Calculated properties

We ran PBEsol on the (11-20) surface of PtNi2Si4 in R-3m (3.7 Å film) and found that its work function Φ is 5.09 eV.
We ran HSE06 on substitutional Ga on the Ge site (Ga_{Ge}) (6-fold site) in Ge₂O₅Sr in #15 (1/8 substitution) (remark: doubtful: it includes the strain energy of another functional's geometry) and found that its ΔE_sub is 1.78 eV.
We ran PBEsol on a neutral Sc-on-Rh antisite in Sc2Rh6B in Fm-3m (36-atom cell, from the pure elements) and found that its formation energy is -0.03 eV.
We ran LDA on substitutional Hf on the Mn site (Hf_{Mn}) in D019 GaMn₃ (1/18 substitution) (remark: not the ground state) and found that its density of electronic states g(E) within roughly 0.4 eV on either side of the Fermi level is 1.397 states/eV per atom, its spin polarization around the Fermi energy is 29.93 %, its total magnetic moment per cell is 32.82 μ_B and its maximum local spin moment is 2.301 μ_B.
When a neutral Ge vacancy (9-fold site) in Y2Ge3 in Immm (25-atom cell) is calculated with PBEsol, the average outward relaxation of the first-neighbor shell around the defect is -0.074 angstrom and the greatest distance moved by any host atom is 0.607 angstrom.
When a neutral vacancy on the Ru sublattice (V_{Ru}) (site 3 of 4) in Al₂RhRu₂Ta in #99 (relative to the pure elements, supercell of 48 atoms) is calculated with PET-MAD-S 1.6 (machine-learned potential), the formation energy is 1.66 eV.
When substitutional S on the Br site (S_{Br}) in AgBr₄H₂Rb in #23 (1/16 substitution) is calculated with r²SCAN, the average distance from the impurity site to its closest neighbour is 1.356 angstrom and the change in average atomic volume is -0.549 %.
We ran GAM on Te substituting for Br (site 3 of 6) in RbGaBr6 in P1 (1 in 18) (remark: doubtful: it includes the strain energy of another functional's geometry) and found that its ΔE_sub is 2.27 eV.
When substitutional O on the F site (O_{F}) (site 2 of 5) in AgBaF₅ in #2 (1/20 substitution) is calculated with HISS, the calculated largest spacing between adjacent energy levels near the Fermi level is 4.053 eV, the calculated energy of the lowest unoccupied state relative to the highest occupied state is 4.053 eV, the total magnetic moment per cell is 1 μ_B and the maximum local spin moment is 0.917 μ_B.
When CrIrTi₂ in #123 is calculated with r²SCAN (remark: doubtful: a missing or small moment may come from starting with too little spin, or none), the density of electronic states g(E) within roughly 0.4 eV on either side of the Fermi level is 0.827 states/eV per atom.
We ran PBEsol on CdIn₃Mg₂Sc₆ in #12 and found that its transverse elastic wave velocity in the polycrystal is 2.725 km/s and its Debye temperature Θ_D from the average sound velocity is 323.8 K.
We ran HSEsol+SOC on MoS₇Se₃W₄ in #8 (remark: doubtful: the k-points may have missed a band edge, or a crossing of bands) and found that its calculated smallest direct gap is 2.084 eV.
When Y3Au5 in P-62m is calculated with HSE06 (remark: doubtful: it includes the strain energy of another functional's geometry), the formation energy per atom is -0.84 eV per atom.
We ran HSE06 on C₄NbTa₂W (112̄0) in #160 (7.8 Å thick) and found that its density of electronic states g(E) within roughly 0.2 eV on either side of the Fermi level is 0.280 states/eV per atom.
When substitutional Al on the Ge site (Al_{Ge}) in B₂GeMg₂Rh₅ in #127 (1/4 substitution) is calculated with optB88-vdW, the density of electronic states g(E) within roughly 0.4 eV on either side of the Fermi level is 0.242 states/eV per atom.
When the (100) surface of LaCuIrGe2 in I-4m2 (6.3 Å film) is calculated with r²SCAN, the calculated band gap is 0.00 eV.
When CdPbSe₂ in #186 is calculated with PET-OMat-S (machine-learned potential), the incompressibility is 30 GPa.
We ran PBEsol on a neutral Mg-on-Li antisite (site 1 of 2) in Li2MgRuO4 in P2/m (32-atom cell, from the pure elements) and found that its formation energy is -1.07 eV.
When TeZn in #181 is calculated with mTASK, the calculated largest spacing between adjacent energy levels near the Fermi level is 1.507 eV and the calculated energy of the lowest unoccupied state relative to the highest occupied state is 1.507 eV. In experiments on TeZn (F-43m), the band gap is 2.39 eV (2 K).
When MnRh₃Ti₄ in #123 is calculated with PBEsol, the C33 is 259.2 GPa, the C44 is 63.51 GPa, the ν_VRH is 0.365, the polycrystalline longitudinal elastic wave velocity v_l is 5.945 km/s, the transverse elastic wave velocity in the polycrystal is 2.741 km/s and the Debye temperature Θ_D from the average sound velocity is 381.8 K.
We ran PBEsol on substitutional As on the S site (As_{S}) (next to 3 Cd and 1 Mg) in Cd₃HgMg₂S₆ in #8 (1/18 substitution) and found that its total magnetic moment per cell is 1 μ_B and its maximum local spin moment is 0.288 μ_B.
We ran HSE06 on a neutral native La interstitial (Laᵢ) in Al₈LaMn₄ in #139 (relative to the pure elements, supercell of 26 atoms) (remark: not the ground state; doubtful: it includes the strain energy of another functional's geometry) and found that its formation energy is 7.66 eV.
We ran r2SCAN+SOC on AsPd₂PtSr in #12 and found that its density of electronic states g(E) within roughly 0.4 eV on either side of the Fermi level is 0.449 states/eV per atom.
When As₂HgK₂Na₂ (112̄0) in #166 (5.3 Å thick) is calculated with PBEsol, the surface energy per unit area is 0.24 J m-2.
When Ba₃Cr₂S₆ in #167 is calculated with HISS (remark: not the ground state), the calculated largest spacing between adjacent energy levels near the Fermi level is 2.407 eV, the calculated energy of the lowest unoccupied state relative to the highest occupied state is 2.407 eV and the maximum local spin moment is 3.099 μ_B.
We ran PBEsol on a (010) thin film of BiFrNa₂ (roughly 8 angstroms thick, using the ordered phase's crystallographic axes, outermost sodium atoms replaced by potassium) and found that its ⟨d_NN⟩ is 3.479 angstrom, its out-of-plane distance between the outermost atoms is 7.640 angstrom and its separation between a replacement atom and the closest atom in the rest of the thin film is 3.469 angstrom.
We ran r²SCAN on a neutral vacancy on the S sublattice (V_{S}) (site 2 of 4) in a sheet of Hf₃S₄Se₆Ti₂ (30-site supercell) and found that its work function Φ is 5.02 eV.
We ran r²SCAN on a neutral vacancy on the Ru sublattice (V_{Ru}) (14-fold site) in Al₄CuRu₃ in #47 (32-site supercell) and found that its density of electronic states g(E) within roughly 0.4 eV on either side of the Fermi level is 0.322 states/eV per atom.
When a neutral vacancy on the Rh sublattice (V_{Rh}) (site 1 of 2) in Al₅IrRh₄ in #123 (relative to the pure elements, supercell of 40 atoms) is calculated with PBEsol, the formation energy is 2.25 eV.
When substitutional Co on the Pt site (Co_{Pt}) in In₂Mg₆Pt in #157 (1/6 substitution) is calculated with PBEsol, the ΔE_sub is 2.51 eV.
When FeIr₆Pt in #123 is calculated with vdW-DF-cx, the density of electronic states g(E) within roughly 0.4 eV on either side of the Fermi level is 1.189 states/eV per atom, the spin polarization around the Fermi energy is 12.85 % and the maximum local spin moment is 1.781 μ_B.
We ran r²SCAN on AgBaP (112̄0) in #194 (6.6 Å thick) and found that its surface energy per unit area is 0.87 J m-2.